DFT results

Formula & Space group & Case & Theory & Volume [Å3/atom] & observed \\
\hline
AgAuAl2 & Pm & 1 + 1 superlattice & r2SCAN meta-GGA & 17 & - \\
MgYCuAs2 & P3m1 & - & MS-B86bl & 21 & - \\
In2BrCl & Pmmn & 4 + 4 superlattice & PET-OMat-S (machine-learned potential) & 36 & - \\
Hf4ZnSn & P4/mmm & 1 + 1 superlattice & HSEsol & 21 & - \\
ScSbIn2O6 & R3 & 2 + 2 superlattice & HSE06 hybrid DFT & 13 & - \\
HfZrGe2Se8 & I-4 & - & DFT (PBEsol) & 22 & - \\
ZrVPt4Ga2 & P-3m1 & 2 + 2 superlattice & DFT (PBEsol) & 16 & - \\
AgIn2 & P6_3/mmc & - & HSE12s & 23 & AgIn2 (I4/mcm): volume = 22.17 Å³/atom (diffraction) \\
Ba3STeSe & P2/m & 1 + 1 superlattice & HSE06 hybrid DFT & 38 & - \\
Ta3Al & Cmcm & - & optB86b-vdW & 17 & - \\
Fe4Ni2AlGa & P-4m2 & 1 + 1 superlattice & PET-OMat-S (machine-learned potential) & 12 & - \\
TaNbRu2Co2Pt2 & Pmmm & 2 + 2 superlattice & r2SCAN meta-GGA & 14 & - \\
Y6Ga2CN & P4/mmm & 1 + 1 superlattice & DFT (PBEsol) & 21 & - \\
SrNiCuAu & Pm & 1 + 1 superlattice & r2SCAN meta-GGA & 21 & - \\
CsAlAsH & P3m1 & - & DFT-LDA & 23 & - \\
calcium peroxide & I4/mmm & - & HSE06 hybrid DFT & 12 & - \\
CaAsH & R3m & - & HSE06 hybrid DFT & 19 & - \\
TiWSi2O8 & Imm2 & 1 + 1 superlattice & DFT (PBEsol) & 9 & - \\
CoPd3 & P6_3/mmc & - & SevenNet-l3i5 (machine-learned potential) & 15 & - \\
Sc2CuAl3 & P3m1 & - & DFT (PBEsol) & 17 & - \\
CeZrS4 & P4/mmm & 1 + 1 superlattice & LAK & 23 & - \\
α-silver gallium oxide & - & - & HSE06 hybrid DFT & 12 & AgGaO2 (Pna21): volume = 13.59 Å³/atom (293 K, diffraction) \\
Hf2Zr2CN2 & I-4m2 & 1 + 1 superlattice & PET-MAD-S 1.6 (machine-learned potential) & 14 & - \\
PdPtTe2 & P-6m2 & 4 + 4 superlattice & SevenNet-l3i5 (machine-learned potential) & 22 & - \\